Computed values

At the GGA-PBEsol level, a (101)-oriented surface of InBi (indium monobismuthide) (P4/nmm, #129) (10.4 Å thick) (remark: doubtful) shows a density of states within about 0.2 eV of the Fermi level of 0.245 states/eV per atom. At the HSE level, a (110) film of TaPt (about 9 Å thick ({11-22} on the underlying hexagonal axes), with Cu for the outermost Pt) shows a density of states within about 0.2 eV of the Fermi level of 0.532 states/eV per atom. At the GGA-PBEsol level, the (111) L12 VRh₃ surface (4.3 Å thick) shows a density of states within about 0.2 eV of the Fermi level of 1.392 states/eV per atom. At the optPBE-vdW level, Ca₂Zn₃In (Cm, #8) shows a density of states within about 0.2 eV of the Fermi level of 0.493 states/eV per atom. According to GGA-PBEsol, the (101̄0) LaNi₂Ga surface (P6₃/mmc, #194) (3.6 Å thick) has a density of states within about 0.2 eV of the Fermi level of 0.830 states/eV per atom. At the r²SCAN level, the (010) Sc₂MnFeCGe₂ surface (Cm, #8) (3.7 Å thick) (remark: doubtful: this method may have relaxed the cell to another structure than the given one) shows a density of states within about 0.2 eV of the Fermi level of 0.334 states/eV per atom, a spin polarisation near the Fermi level of 51.68 % and a largest spin moment on one atom of 3.523 μB. At the GGA-PBEsol level, the (100) Pt₅Cu₂Ga surface (Pbam, #55) (13.4 Å thick) shows a density of states within about 0.2 eV of the Fermi level of 0.677 states/eV per atom. At the r²SCAN level, the (100) SrMg₂PtIn surface (I4mm, #107) (13.1 Å thick) shows a density of states within about 0.2 eV of the Fermi level of 0.507 states/eV per atom. At the HSE level, the (101̄1) Pt₄Ag surface (R3̄m, #166) (4.8 Å thick) shows a density of states within about 0.2 eV of the Fermi level of 0.768 states/eV per atom. According to rev-vdW-DF2, the (112̄0) TiZnGa surface (P6̄m2, #187) (12.5 Å thick) has a density of states within about 0.2 eV of the Fermi level of 0.593 states/eV per atom. According to LDA, YAgCuIn (F-43m) has a density of states within about 0.2 eV of the Fermi level of 0.362 states/eV per atom and a mean Fermi velocity of 6.954 10⁵ m/s. At the rev-vdW-DF2 level, the (10-10) surface of HfN (P63/mmc) (5.4 Å film) shows a density of states within about 0.2 eV of the Fermi level of 0.478 states/eV per atom. According to LDA, the (0001) Mg₄Pt₂Ag surface (R3̄m, #166) (14.2 Å thick) has a density of states within about 0.2 eV of the Fermi level of 0.342 states/eV per atom. At the GGA-PBEsol level, a (110) film of LaCoPdP₂ (~8 Å thick ({100} of the parent tetragonal lattice), outermost Co replaced by Ni) shows a density of states within about 0.2 eV of the Fermi level of 0.548 states/eV per atom. At the HSE level, a (110) film of YbIr (about 12 Å thick, with Pd for the outermost Ir) shows a density of states within about 0.2 eV of the Fermi level of 0.545 states/eV per atom. According to GGA-PBEsol, the (111) surface of Pd6BBi2 (Fm-3m) (14.5 Å film) (remark: doubtful) has a density of states within about 0.2 eV of the Fermi level of 0.558 states/eV per atom. According to r²SCAN, the (100) Y₄Ru₃Ni surface (I4/mmm, #139) (9.5 Å thick) has a density of states within about 0.2 eV of the Fermi level of 0.810 states/eV per atom. According to HISS, the (110) Nb₂MoNi surface (P4/mmm, #123) (6.8 Å thick) has a density of states within about 0.2 eV of the Fermi level of 0.666 states/eV per atom. According to GGA-PBEsol, the (110) YScPt₂ surface (Fm3̄m, #225) (7.1 Å thick) has a density of states within about 0.2 eV of the Fermi level of 0.662 states/eV per atom. At the MS1 level, the (100) LaFeCN surface (P4/nmm, #129) (5.4 Å thick) shows a density of states within about 0.2 eV of the Fermi level of 0.388 states/eV per atom, a spin polarisation near the Fermi level of 22.19 % and a largest spin moment on one atom of 2.422 μB. At the GGA-PBEsol level, the (001) AuO surface (C2/c, #15) (7.7 Å thick) shows a density of states within about 0.2 eV of the Fermi level of 0.890 states/eV per atom. According to r2SCAN+SOC, the (100) V₇Sn surface (I4/mmm, #139) (8.5 Å thick) has a density of states within about 0.2 eV of the Fermi level of 1.328 states/eV per atom. According to r2SCAN+D3(BJ), Ba₂SrReO₆ (C2/m, #12) has a density of states within about 0.2 eV of the Fermi level of 0.557 states/eV per atom. According to r²SCAN, the (101̄0) V₂GaC MAX phase surface (12.6 Å thick) has a density of states within about 0.2 eV of the Fermi level of 0.704 states/eV per atom. At the GGA-PBEsol level, the (101) surface of Y5Ag (P4/mmm) (13.6 Å film) shows a density of states within about 0.2 eV of the Fermi level of 1.509 states/eV per atom. According to r2SCAN+SOC, Mg₃La₃PdIn₂ (P6̄2m, #189) has a density of states within about 0.2 eV of the Fermi level of 0.834 states/eV per atom. At the LDA level, the (10-10) surface of V2W (P-3m1) (11.0 Å film) shows a density of states within about 0.2 eV of the Fermi level of 1.322 states/eV per atom. According to LDA, CaMn₂Sb₂ (P3̄m1, #164) (remark: not the ground state) has a density of states within about 0.2 eV of the Fermi level of 1.147 states/eV per atom, a spin polarisation near the Fermi level of -38.98 % and a largest spin moment on one atom of 3.030 μB. Experiment gives CaMn2Sb2 (P-3m1) an ordered moment of 2.8 μB (trigonal CaAl2Si2-type, for Mn, neutron diffraction). At the GGA-PBEsol level, the (001) In₂Cu₂Sn surface (C2/c, #15) (8.6 Å thick) shows a density of states within about 0.2 eV of the Fermi level of 0.447 states/eV per atom. At the rVV10 level, a sheet of PuBr3 (Cmcm) (2 layers) (remark: doubtful) shows a density of states within about 0.2 eV of the Fermi level of 1.373 states/eV per atom and a spin polarisation near the Fermi level of 100 %. At the HSE level, the (010) Co₄Al₅Si surface (C2/m, #12) (7.9 Å thick) shows a density of states within about 0.2 eV of the Fermi level of 0.462 states/eV per atom. According to r2SCAN+D3(BJ)-ATM, the (110) NbRuCu surface (I4mm, #107) (9.1 Å thick) has a density of states within about 0.2 eV of the Fermi level of 0.685 states/eV per atom.